First-principles data

## Mn4YB4 [P2/c]
r2SCAN meta-GGA results
max. atomic moment: 2.16 Bohr magnetons
μ_0M_s: 0.00 T
unsigned degree of spin polarisation at EF: 0.00 %
ferromagnetic stabilization energy relative to the lowest competing magnetic order: -8 meV per magnetic atom

## Ir7Sc4Si6 [Im-3m]
isotropic Eliashberg theory in r2SCAN results
superconducting critical temperature Tc (isotropic Migdal–Eliashberg, r2SCAN): 0.0 K

## GeS [Cmcm]
HSE06 hybrid DFT results
calculated Eg^dir: 1.47 eV
calculated electronic band gap Eg with SOC included: 0.82 eV
observed: GeS (Pnma): smallest direct gap 1.6 eV (single crystal, room-temperature absorption), band gap 1.8 eV (300 K)

## HfCoAs [Pnma]
the RPA on formation and cohesion (on r2SCAN's orbitals) results
remark: from ferromagnetic hcp Co
RPA-calculated E_form: -0.81 eV atom⁻¹